Calculated properties

When FeV2O4 (space group Fd-3m) is calculated with r2SCANh, the elastic stiffness c33 is 299 GPa, the elastic stiffness c44 is 77.4 GPa and the elastic stiffness c66 is 77.4 GPa.
We ran r2SCAN+rVV10 with independent particles and G0W0's gap on rock-salt lead(II) selenide (space group Fm-3m) (on the r2SCAN+rVV10 structure) and found that its ε_inf is 16.0. Experiment gives it an electronic permittivity of 22.9 (298 K).
When NaCl-type barium sulphide is calculated with HSEsol, the ε_inf is 4.40. In experiments on it, the electronic permittivity is 4.64 (rock-salt).
We ran r2SCAN+rVV10 on tetragonal cerium tetraboride (space group P4/mbm) and found that its heat of formation is -0.67 eV atom⁻¹.
When cubic CoPt3 (space group Pm-3m) is calculated with vdW-DF-cx, the isotropic shear modulus is 104 GPa, the E (polycrystalline average) is 273 GPa, the Poisson coefficient ν in the isotropic approximation is 0.308, the elastic stiffness c11 is 337 GPa, the elastic stiffness c12 is 187 GPa and the elastic stiffness c13 is 187 GPa. Experimentally, it has a C11 of 297 GPa (L12 ordered (Cu3Au type), single crystal, 300 K, inelastic neutron scattering).
When åkermanite (dicalcium magnesium disilicate) is calculated with MS2, the incompressibility is 96 GPa. In the lab, Ca2MgSi2O7 (P-421m) shows a bulk modulus of 99 GPa (powder, synchrotron X-ray diffraction below about 1.7 GPa).
We ran vdW-DF-cx on zero-dimensional perovskite tetracesium lead hexabromide (space group R-3c) and found that its lattice parameter a is 13.603 Å and its c is 17.219 Å. Measurements on it find a = 13.73, c = 17.32 Å (diffraction).
When tetragonal Na2ZnGe2Se6 (space group I4/mcm) (on the r2SCAN+rVV10 structure) is calculated with G0W0 from r2SCAN, plus r2SCAN's shift by spin-orbit coupling, the calculated energy band gap is 2.75 eV. In experiments on Na2ZnGe2Se6 (tetragonal), the band gap is 2.36 eV.
We ran BEEF-vdW on Co2B (space group I4/mcm) and found that its spin moment per Co atom is 1.24 Bohr magnetons. Measurements on it find an ordered moment of 0.8 μB (tetragonal CuAl2-type, for Co).
When antifluorite Be2B (space group Fm-3m) is calculated with SCAN, the heat of formation is 0.04 eV atom⁻¹. Experimentally, Be2B (Fm-3m) has a formation enthalpy of -16.7 kcal/mol (298 K).
We ran r2SCAN+D3 on triclinic La4Cu6MnS10 (space group P-1) (remark: D3 may have made this false) and found that its heat of formation is -1.45 eV atom⁻¹.
When K2CrO4 (space group Pnma) is calculated with hybrid DFT (HSE06), the ε_inf is 2.54.